DFT results

* Co3Ni2Si10 (space group P-1), Cu substituting for Ni, 1 in 4: DFT-r2SCAN N(E) within ~0.4 eV of EF 0.175 states/eV per atom
* Al2AsSb (space group P3m1), (11-20) surface, 6.3 Å film: DFT-HSE06 E_vac − E_CBM 4.30 eV
* CdCl2-type NiCl2 (space group R-3m): PBE+D3(BJ) maximum site-projected spin moment 1.472 μB [lab value: ordered moment = 2.11 μB (for Ni)]
* SnGeSeTe (space group R3m, rhombohedral), In_Sn defect, 1 in 7: DFT-PBEsol lattice parameter a 4.174 Å, unit cell dimension c 20.64 Å, mean dopant-site bond length (CN = 3) 2.867 Å, ΔV/V (per-atom volumes) -0.969 %
* IrPdGe (space group P4/nmm), In substituting for Pd, 1 in 8: DFT-PBE lattice parameter a 3.979 Å, unit cell dimension c 6.211 Å, mean distance between the dopant and the closest atom 2.555 Å, ΔV/V (per-atom volumes) 2.308 %
* In₃Al₃P₄As₂ (space group Cm, monoclinic): DFT-PBEsol me* 0.15 m_e
* TiSiO₄ (space group P2, monoclinic), F_O defect (site 2 of 6), 1 in 24: DFT (LDA) (remark: doubtful) net spin magnetic moment per cell 0.000 μB, maximum site-projected spin moment 0.000 μB
* Al₂O₃ (space group P3₁21, trigonal), (0001)-oriented surface, 5.5 Å film: HSE06@PBE calculated Eg^dir 5.339 eV [lab value: bulk Al2O3 (α (corundum), R-3c): band gap = 9.0 eV (approximate value)]
* GaYSc₆N₈ (space group P1̄, triclinic): PBEsol0 (remark: doubtful: it includes the strain energy of another functional's geometry) ΔE_mix vs. C2/m Sc₃YN₄ and C2/m Sc₃GaN₄ 22.03 meV atom⁻¹
* SnSi₃ (space group C2/m, monoclinic), (110)-oriented surface, 7.7 Å film, hydrogen-capped: DFT-r2SCAN surface energy referenced to the bulk and molecular H₂ 0.264 J/m²
* Heusler AlRu₂Ti, Pt_Ru defect, 1 in 16: DFT-PBE (remark: doubtful) N(E) within ~0.4 eV of EF 0.607 states/eV per atom
* CoFe₂V (space group P4/mmm, tetragonal): MACE-MPA-0 (machine-learned potential) frequency of the lowest Γ-point optical mode (negative values denote imaginary frequencies) 164.2 cm-1